First-principles data

Within r2SCAN+D4, NbSiS2Br6 (P-1) is found to have a computed energy band gap of 1.86 eV.
Co4Hf3Si4 (Immm) was studied in r2SCAN, where its net spin moment equals 0.17 μB/atom.
BLiRh (Fddd) was studied in r2SCAN, where its ρ_calc equals 5.51 g/cm^3, its decomposition energy (negative if stable) equals 191 meV/atom, its cohesive energy of the solid equals 4.73 eV/atom and its density of states at the Fermi energy equals 0.28 per eV per atom.
CoLiO4Sb (P4122) was studied in r2SCAN+U, where its average volume per atom equals 11.1 Å^3/atom.
AsLi8Mg (P63mc) was studied in PBE, where its net spin moment equals 0.00 μB/atom.
Within r2SCAN+rVV10, hexagonal antiperovskite Ba3LiN is found to have an average volume per atom of 40.0 Å^3/atom.
Within r2SCAN+rVV10, K6LaSb3 (C2/m) is found to have an average volume per atom of 41.2 Å^3/atom.
MnNa3Ni3O8 (C2/m) was studied in r2SCAN+U (remark: the magnetic order is undecided), where its net spin moment equals 0.27 μB/atom.
BiClF6K (Cm) was studied in DD-RSH-CAM with spin-orbit coupling, where its computed lowest direct band-to-band transition energy minus band gap in DD-RSH-CAM equals 0.00 eV.
Within PBEsol+DMFT at 600 K, paramagnetic, Ba2Cl3CuKO2 (P4/mmm) (double counting: following, kelvin: 600) is found to have a maximum single-axis long-lived local moment of the paramagnetic phase from DMFT of 0.8 μ_B and a highest DMFT-calculated instantaneous local moment along the quantization axis of 0.92 μ_B.
MnO4Sn (I41md) was studied in r2SCAN+rVV10, where its formation energy from the elements equals -1.95 eV/atom.
Within r2SCAN+rVV10, Cs2NiSe2 (P-1) is found to have a ρ_calc of 4.81 g/cm^3 and a cohesive energy of the solid of 3.34 eV/atom.
FeHfP (Pnma) was studied in r2SCAN, where its ρ_calc equals 10.45 g/cm^3, its decomposition energy (negative if stable) equals 2 meV/atom, its cohesive energy of the solid equals 5.76 eV/atom and its density of states at the Fermi energy equals 0.39 per eV per atom.
ClCs3O (Cmcm) (gap: HSE06) was studied in the Bethe-Salpeter equation (on r2SCAN's bands), where its lowest singlet exciton binding energy from the Bethe–Salpeter equation equals 0.628 eV and its singlet–triplet energy gap ΔE_ST equals 17.4 meV.
AlO3Rb3 (C2/m) was studied in PBE, where its average volume per atom equals 20.4 Å^3/atom.
Within r2SCAN+U, rutile F2Mn (P42/mnm) is found to have a ρ_calc of 3.89 g/cm^3 and a decomposition energy (negative if stable) of -209 meV/atom. Measurements on it find a density of 3.97 g/cm³ (rutile, X-ray density from lattice constants, X-ray diffraction).
Within PBEsol, Be3CuNa2P3 (R3m) is found to have a net spin moment of 0.00 μB/atom.
Cu2NaTe4Ti2 (R3m) was studied in r2SCAN, where its maximum local magnetic moment equals 1.31 μ_B, its volume magnetization μ_0M equals 0.16 T, its abs((N_↑ − N_↓)/(N_↑ + N_↓)) at E_F equals 100 % and its magnetic energy difference ΔE = E_other − E_FM (lowest-energy other order) equals 2 meV per magnetic atom.
Within r2SCAN, CsZnN (Cmcm) is found to have a computed min. direct gap of 0.92 eV.
Within r2SCAN+rVV10, CeOBr (P63/mmc) is found to have a net spin moment of 0.00 μB/atom.
AsNOTh2 (P3m1) was studied in r2SCAN, where its formation energy from the elements equals -2.54 eV/atom.
Within PBE, B2Ni2TaW (P21/m) is found to have an average volume per atom of 10.7 Å^3/atom.
Within r2SCAN, KRhSn3 (Pm-3m) is found to have an average volume per atom of 28.3 Å^3/atom.
Within r2SCAN+U, CoV2O6 (C2) is found to have a maximum local magnetic moment of 2.48 μ_B, a volume magnetization μ_0M of 0.00 T and a magnetic energy difference ΔE = E_other − E_FM (lowest-energy other order) of -2.5 meV per magnetic atom. In the lab, CoV2O6 (C2/m) shows an ordered moment of 4.77 μB (for Co, 4 K, neutron powder diffraction). In the lab, CoV2O6 (P-1) shows a saturation moment per atom of 0.3222 μB (powder, in a saturating field, 2 K, magnetisation isotherm).